As₂Fe₂H₂O₁₀Zn (P2₁/c)
functional: r2SCAN+U
incompressibility: 99 GPa

Ba₆O₂₅Sr₄V₆ (P3)
functional: DFT-r2SCAN
volume: 16.8 Å³ per atom

InS (Pnnm)
functional: DFT-r2SCAN
volume: 24.8 Å³ per atom
measured: volume = 23.29 Å³/atom (diffraction)

LiNa₇(001) (P4/nmm)
functional: DFT-r2SCAN
surface energy σ: 0.23 J/m²

F₅N₆OY₉ (Cm)
functional: DFT-r2SCAN
incompressibility: 140 GPa

GeOsSe (Pmn2₁)
functional: r2SCAN+rVV10
mass per unit volume: 10.95 g/cm^3
E_compound − E_competing phases: 5 meV atom⁻¹

CSi₃V₂Zr₃(112̄2) (P6₃/mcm)
functional: DFT-r2SCAN
work function Φ: 3.68 eV

Ag₃S₄V (P4̄3m)
functional: r2SCAN+rVV10
formation enthalpy: -0.44 eV atom⁻¹

Co₃MnTi₂(011̄5) (R3̄m)
functional: DFT-r2SCAN
work function Φ: 4.39 eV

SrCuSF (P4/nmm)
functional: HSEsol
formation enthalpy: -2.29 eV atom⁻¹

Sc3Mo4N8 (P63/mmc), (10-12) surface
functional: DFT-r2SCAN
surface energy σ: 1.97 J/m²

Ge₄TaTi (F222)
functional: DFT-r2SCAN
volume: 16.0 Å³ per atom

Ge₂Mo₃Si₁₀W₃ (Cmmm)
functional: DFT-r2SCAN
volume: 13.7 Å³ per atom

Hf₇O₁₆Pd (Cc)
functional: DFT-r2SCAN
formation enthalpy: -3.32 eV atom⁻¹

LaNb3O9 (C2/m)
functional: DFT-PBEsol
magnetic moment: 0.00 μB per atom

Rb2Mg3Mo6O16 (P63/mmc)
functional: DFT-r2SCAN
modulus of rigidity (G): 53 GPa
Young's modulus: 139 GPa

Al₃CaO₇Sc (P1̄)
functional: HSEsol
volume: 13.2 Å³ per atom

Mg3RuO4 (I-43m)
functional: DFT-r2SCAN
mass per unit volume: 5.18 g/cm^3
E_compound − E_competing phases: 201 meV atom⁻¹
cohesive energy per atom: 5.10 eV atom⁻¹

AsGaO₄Sr₃Zn (P4/nmm)
functional: DFT-r2SCAN
mass per unit volume: 5.51 g/cm^3
E_compound − E_competing phases: 20 meV atom⁻¹
cohesive energy per atom: 4.63 eV atom⁻¹

K2ZnZrSe3S (Cm)
functional: DFT-r2SCAN
volume: 25.8 Å³ per atom

Ni₃O₁₀Sr₄(100) (P2₁/c), on: anion
functional: DFT-r2SCAN
energy of adsorption E_ad of H bound to an anion: -1.53 eV

BaSrInO3Cl (P4/nmm)
functional: r2SCAN+rVV10
hydrogenic donor binding energy: 30.51 meV
orbit radius of a donor electron in the hydrogenic model: 14.5 Å
static dielectric constant for point-charge screening: 16.3

tetragonal scheelite BiVO4 (I41/a)
functional: r2SCAN+rVV10
modulus of rigidity (G): 50 GPa
Young's modulus: 135 GPa

Rh5In6 (Immm)
functional: DFT-r2SCAN
modulus of rigidity (G): 59 GPa
Young's modulus: 157 GPa